Computed values

1. C40 TaSi2 in P6422: DFT-LDA volume 14 Å³ per atom [experiment: volume 14.47 Å³/atom (diffraction)]
2. ADA in I-42d: optB86b-vdW lattice constant a 7.617 Å, lattice constant c 7.746 Å [experiment: a = 7.699 Å (298 K)]
3. CdI2-type cobalt dibromide: optB86b-vdW calculated least direct gap 0.20 eV [experiment: CoBr2 (P-3m1): band gap 3.0 eV (film, 1 layer, scanning tunnelling spectroscopy)]
4. kagome metal CsTi3Bi5: optB88-vdW elastic constant C33 24.6 GPa, elastic constant C44 11.8 GPa, elastic constant C66 22.9 GPa
5. α-strontium orthophosphate in R-3m: revPBE elastic constant C33 132 GPa, elastic constant C44 25.5 GPa, elastic constant C66 29.1 GPa
6. rocksalt rubidium iodide in Fm-3m: MS2 lattice constant a 7.377 Å [experiment: a = 7.34 Å (298 K)]
7. monoclinic lead chromate: revPBE+D3 (remark: D3 may have made this false) isotropic shear modulus 16.5 GPa, isotropic Young's modulus 42.3 GPa, isotropic Poisson's ratio 0.278, elastic constant C11 68.8 GPa, elastic constant C12 5.4 GPa, elastic constant C13 23.5 GPa
8. rhombohedral caesium germanium bromide: revPBE+D3 lattice constant a 7.905 Å, lattice constant c 9.918 Å [experiment: a = 7.905, c = 9.976 Å (powder X-ray diffraction)]
9. A15 V3Ge: RPBE formation energy -0.3 eV per atom [experiment: formation enthalpy -141.2 kJ/mol (cubic, 298 K)]
10. Pd2HfIn in Fm-3m: vdW-DF-cx lattice constant a 6.510 Å [experiment: a = 6.53 Å (polycrystal, powder XRD)]
11. BaCu2GeS4 in P3121: r²SCAN+D3 formation energy -1.0 eV per atom
12. cesium tetrachlorocuprate(II) in Pnma: LAK lattice constant a 9.766 Å, lattice constant b 7.543 Å, lattice constant c 12.383 Å [experiment: a = 9.719, b = 7.658, c = 12.358 Å (diffraction, on the paper's own axes)]
13. rocksalt barium monoxide: DFT (PBEsol) (remark: of the electrons alone, at long wavelengths) refractive index 2.07, birefringence 0.000 [experiment: refractive index 1.98 (at 589 nm, made by fusion)]
14. δ-niobium mononitride: vdW-DF3-opt2 volume 11 Å³ per atom [experiment: volume 10.50 Å³/atom (diffraction)]
15. AlB2-type chromium diboride in P6/mmm: B3LYP isotropic shear modulus 190 GPa, isotropic Young's modulus 444 GPa, isotropic Poisson's ratio 0.169, elastic constant C11 616 GPa, elastic constant C12 104 GPa, elastic constant C13 65.4 GPa [experiment: shear modulus 175 GPa (single crystal, 300 K, rectangular parallelepiped resonance), Young's modulus 540 GPa, Poisson's ratio 0.207 (300 K, Hill average of measured elastic constants), C11 583.7 GPa (single crystal, 300 K, rectangular parallelepiped resonance), C12 117.3 GPa (single crystal, 300 K, rectangular parallelepiped resonance), C13 119.7 GPa (single crystal, 300 K, rectangular parallelepiped resonance)]
16. TlInP2Se6 in P-1: r2SCAN meta-GGA calculated least direct gap 1.94 eV
17. NaLiHSiB3O8 in P21/c: rVV10 lattice constant a 6.769 Å, lattice constant b 13.873 Å, lattice constant c 7.695 Å, cell angle β 124.07 degrees
18. CsVO3 in Pbcm: PBE+U (remark: it relaxed far from the starting structure) lattice constant a 5.962 Å, lattice constant b 13.416 Å, lattice constant c 5.741 Å [experiment: a = 5.393, b = 12.249, c = 5.786 Å (diffraction, on the paper's own axes)]
19. spinel CdFe2O4 in Fd-3m: PBE+U volume 12 Å³ per atom
20. K2AgIn3Se6 in C2/c: vdW-DF2 formation energy -0.8 eV per atom
21. Fe3C-type Pd3Si: vdW-DF3-opt2 formation energy -0.6 eV per atom [experiment: formation enthalpy -252.3 kJ/mol, or -0.65373 eV/atom]
22. Mo5Ge3 in P63/mcm: vdW-DF2 lattice constant a 7.622 Å, lattice constant c 5.280 Å
23. Heusler Ru2MnSi in Fm-3m: optB86b-vdW lattice constant a 5.882 Å [experiment: a = 5.887 Å (L21, 298 K)]
24. CaC2-type strontium dicarbide: DFT (PBEsol) volume 18 Å³ per atom [experiment: volume 19.09 Å³/atom (diffraction)]